| formula | space group | case | observed | functional | remark | result |
|---|---|---|---|---|---|---|
| Ba3Cr2O8 | R-3m | - | - | AM05 | - | magnetic moment per atom 0.15 Bohr magnetons per atom |
| Ni₃Sn₄ | No. 12 | - | volume 17.86 Å³/atom (diffraction) | MACE-MPA-0 (machine-learned potential) | - | volume per atom 18.3 A^3/atom |
| VAg₂ | No. 63 | - | - | MACE-MPA-0 (machine-learned potential) | - | formation energy 0.37 eV per atom |
| Pd4Ag2ZnHg | P4/mmm | - | - | PET-MAD-S 1.6 (machine-learned potential) | - | elastic stiffness coefficient c44 65.17 GPa; Poisson's ratio (Voigt–Reuss–Hill average) 0.369; vL (polycrystal) 3.822 km/s; shear sound speed (polycrystalline) 1.742 km/s; ΘD (elastic) 232.0 K |
| Ba2Mg6In | P-3m1 | - | - | HSE06 | - | electronic DOS in a window of about ±0.2 eV centered on the Fermi energy 0.494 states/eV per atom; elastic stiffness coefficient c11 35.67 GPa; elastic stiffness coefficient c12 20.50 GPa; elastic stiffness coefficient c13 23.66 GPa; elastic stiffness coefficient c33 31.91 GPa; elastic stiffness coefficient c44 12.43 GPa |
| C₃H₇PO₂ | No. 2 | at 2 GPa | - | r²SCAN+D3(BJ) | doubtful | me* 5.38 m₀ |
| K2AlGaSe4 | P1 | - | - | r2SCAN | - | volume per atom 30.2 A^3/atom |
| ordered In₂Se₀.₅S₀.₅ | No. 38 | - | - | r2SCAN | - | first-shell In bond distance (max.) 3.184 angstrom |
| YbFeIn₅ | No. 123 | - | - | r²SCAN+SOC | not the ground state; 4f moments left out | magnetic moment per atom 0.33 Bohr magnetons per atom |
| Pt₅Cu | No. 123 | - | - | OFR2 | - | volume per atom 14.5 A^3/atom |
| Cs₂PdHg₂Cl₈ | No. 12 | - | - | r2SCAN | - | me* 2.13 m₀ |
| Co₂PtPdSi₂ | No. 115 | - | - | PET-OMat-S (machine-learned potential) | without LO-TO splitting | highest phonon wavenumber at q = 0 (without LO–TO splitting) 393 cm⁻¹ |
| Co₅Fe | No. 65 | - | - | PBEsol | - | magnetic moment per atom 1.76 Bohr magnetons per atom |
| MgAg6Al | P4/mmm | - | - | HSE12s | - | electronic DOS in a window of about ±0.2 eV centered on the Fermi energy 0.273 states/eV per atom |
| ordered SrMg₀.₅Hg₁.₅ | No. 8 | - | - | PET-OMat-S (machine-learned potential) | - | incompressibility 28 GPa |
| K₂InBiCl₆ | No. 146 | - | - | MACE-MPA-0 (machine-learned potential) | - | incompressibility 16 GPa |
| Zr₄GaCdC₂ | No. 187 | - | - | r2SCAN | - | formation energy -0.77 eV per atom |
| VInF₃ | No. 221 | - | - | PBEsol | - | volume per atom 14.2 A^3/atom |
| gallium(III) sulfide (Ga₂S₃) | No. 8 | +0.8% uniaxial strain along [001] | - | GLLB-SC | - | me* 0.38 m₀ |
| La₃CeCu₂O₈ | No. 38 | at 2 GPa | - | HSE06 | - | calculated bandgap 0.00 eV |
| Mg₂V₃O₈ | No. 12 | -3% biaxial strain in the (001) plane | - | HSE06 | - | volume per atom 10.0 A^3/atom |
| palmierite-type strontium orthovanadate | - | +1.5% uniaxial strain along [1-100] | unstrained Sr3V2O8 (rhombohedral, R-3m): optical gap 3.85 eV (fundamental absorption boundary, optical absorption) | HSE06 | - | calculated direct band gap 5.418 eV |
| NbAu₃ | No. 59 | - | - | SevenNet-0 (machine-learned potential) | - | incompressibility 163 GPa |
| CrV₂NbN₄ | No. 12 | - | - | PBEsol | - | magnetic moment per atom 0.33 Bohr magnetons per atom |